Calculated properties

BLYP run on NaInHfF6 in P312 finished: hole effective mass (harmonic mean over directions) = 1.681 m_e
OFR2 run on Ir3Zn4 in R-3m finished: theoretical bandgap energy = 0.00 eV
HSE run on Zr4AuIn3 in P4/mmm (remark: without LO-TO splitting) finished: highest phonon wavenumber at q = 0 (without LO–TO splitting) = 189 cm^-1
rSCAN run on WMn2Al in P4/mmm (remark: doubtful) finished: E_form = -0.06 eV/atom
HSE06+D3 run on BSe in R-3m, at p = 3 GPa finished: relative volume change = -8.021 %
r²SCAN run on ZnCdGe2P2As2 in C2, +1.5% shear strain between [010] and [100] finished: hole effective mass (harmonic mean over directions) = 0.152 m_e, energy relative to the unstrained structure = 0.868 meV atom⁻¹, τ_shear = 0.823 GPa
HSE run on ZnWO4 in P2/c, at 10 GPa finished: cell length a = 4.613 Å, cell length b = 5.612 Å, c-axis lattice parameter = 4.864 Å, mass per unit volume = 8.260 g/cc, average distance from each atom to its closest neighbor = 1.854 Å, minimum first-shell distance around Zn = 2.001 Å [expt.: ZnWO4 (P2/c): a = 4.693, b = 5.721, c = 4.928 Å (diffraction, on the paper's own axes); ZnWO4 (P2/c) at ambient pressure: density = 7.87 g/cm³]
HSE run on Rh3Ni3Ru2Al8 in P4/mmm, -0.5% biaxial strain in the (001) plane finished: DOS near E_F (about ±0.4 eV) = 0.236 states/eV per atom, energy relative to the unstrained structure = 0.677 meV atom⁻¹, ⟨σ_∥⟩ (tension positive) = -1.838 GPa
r²SCAN run on TiAuAg in I4mm finished: magnetic moment per atom = 0.21 μB per atom
GGA-PBEsol run on Li3TaSSe3 in R3m finished: cell length a = 8.594 Å, c-axis lattice parameter = 10.95 Å, mass per unit volume = 3.348 g/cc, average distance from each atom to its closest neighbor = 2.393 Å
HSE run on In4AlPSb4 in Imm2 finished: theoretical lowest direct bandgap = 0.400 eV
r²SCAN run on Ta2Re in I4/mmm, at the lattice parameters of Ta2Cr finished: DOS near E_F (about ±0.2 eV) = 0.315 states/eV per atom, average Fermi velocity = 8.406 10⁵ m/s, arithmetic mean of the Voigt and Reuss shear moduli = 157.0 GPa, Young's modulus (Voigt–Reuss–Hill average) = 406.3 GPa, single-crystal elastic constant C11 = 571.7 GPa, single-crystal elastic constant C12 = 216.9 GPa
LDA run on SnZn4SSe4 in R3m finished: theoretical bandgap energy = 0.00 eV
GGA-PBEsol run on W2AuAl in I4/mmm finished: E_form = 0.15 eV/atom
SG4 run on MgB2GeN4 in I-42m finished: hole effective mass (harmonic mean over directions) = 0.674 m_e, arithmetic mean of the Voigt and Reuss shear moduli = 143.9 GPa, Young's modulus (Voigt–Reuss–Hill average) = 362.2 GPa, single-crystal elastic constant C11 = 357.7 GPa, single-crystal elastic constant C12 = 191.7 GPa
HSE06+D3(BJ) run on CH7F5N6O2S in P-1, at 1 GPa finished: theoretical lowest direct bandgap = 4.989 eV